Simulation summary

crystal  symmetry  case  method  remark  result  experimental value
Pb2 Rb2 Se4 Sr1  No. 12  -  HSE06  -  calculated smallest direct gap 1.677 eV  -
Hf1 S5 Se1 Ti2  No. 156  constrained to the HfZr2S5Se lattice  rev-vdW-DF2  doubtful: the gap is so narrow that the bands may be crossed or inverted  calculated smallest direct gap 0.108 eV  -
S2 Zr1  No. 186  -  HSEsol  -  calculated smallest direct gap 2.363 eV  -
In1 S2 Sc1  No. 166  -  MS2  -  calculated smallest direct gap 1.655 eV  -
Al3 Cu1 Ga1 In1 O8  No. 160  (0001)-plane biaxial strain: -0.5%  TASK  -  calculated smallest direct gap 0.603 eV  -
Ga5AlSb6  C222  -  WC  -  calculated smallest direct gap 0.160 eV  -
Al1 Ca2 O6 Ta1  No. 225  -  SG4  -  calculated smallest direct gap 3.562 eV  -
BeMg2Zn2Te5  R3m  -  HSE06  -  calculated smallest direct gap 2.590 eV; hole mass (harmonic mean over directions) 0.336 m_e  -
Be2 N3 P1  No. 36  ε_[001] = +0.75%, uniaxial  r2SCAN+D3(BJ)-ATM  -  calculated smallest direct gap 5.719 eV  -
Cd1 Cl6 Rh1 Tl1  No. 149  (10-10)-plane biaxial strain: -1%  HISS+SOC  -  calculated smallest direct gap 3.987 eV; energy relative to the unstrained cell 0.561 meV/atom; mean in-plane stress, positive in tension -0.314 GPa  -
Ge5 S1 Se2 Te2  No. 8  -  HSE12s  -  calculated smallest direct gap 0.774 eV  -
Pb1 S2 Sr1  No. 123  -  MS1  -  calculated smallest direct gap 1.111 eV  -
Pb5 S4 Se1  No. 139  -  r²SCAN  -  calculated smallest direct gap 0.640 eV  -
YAgSeS  P3m1  +0.5% biaxial strain in the (0001) plane  r2SCANh  -  calculated smallest direct gap 2.780 eV  -
Mg1 Te1  No. 166  -  CAM-B3LYP  -  calculated smallest direct gap 5.561 eV  Mg1 Te1 (F-43m): band gap 3.6 eV
Ba2Ga2TaNbO10  P-1  +1.2% biaxial strain in the (001) plane  vdW-DF3-opt2  -  calculated smallest direct gap 3.227 eV  -
K1 Po2 Sc1  No. 194  -  HSE06  -  calculated smallest direct gap 1.937 eV  -
Ag1 Bi1 Te2  No. 166  -  r²SCAN  doubtful: the gap is so narrow that the bands may be crossed or inverted  calculated smallest direct gap 1.248 eV  Ag1 Bi1 Te2 (rocksalt (B1), Fm-3m): band gap 0.3 eV
BiSO3F  P21/m  -  GW (G0W0@HSE06)  -  calculated smallest direct gap 5.808 eV  -
O2 Zr1  No. 137  pressure: 15 GPa  DD-RSH-CAM  -  calculated smallest direct gap 6.822 eV  O2 Zr1 (tetragonal, P42/nmc): smallest direct gap 5.87 eV (film, nanostructure, 5 nm layers in Al2O3 nanolaminate, Al2O3 absorption subtracted, optical transmission and reflection)
Al1 In1 N2  No. 166  pressure: 5 GPa  WC  -  calculated smallest direct gap 2.415 eV  Al0.5In0.5N (alloy, wurtzite, P63mc): optical gap 2.56 eV (film, sputtered on sapphire, degenerate n-type 10^20-10^21 cm-3, Burstein-Moss shifted)
ZrSe3  P21/m  -  HSE03+SOC  -  calculated smallest direct gap 1.110 eV  -
TiCl4  I-42m  -  HSE06+D3  -  calculated smallest direct gap 4.917 eV  -
Cd2 Mg1 S3  No. 119  -  LDA  -  calculated smallest direct gap 1.602 eV  -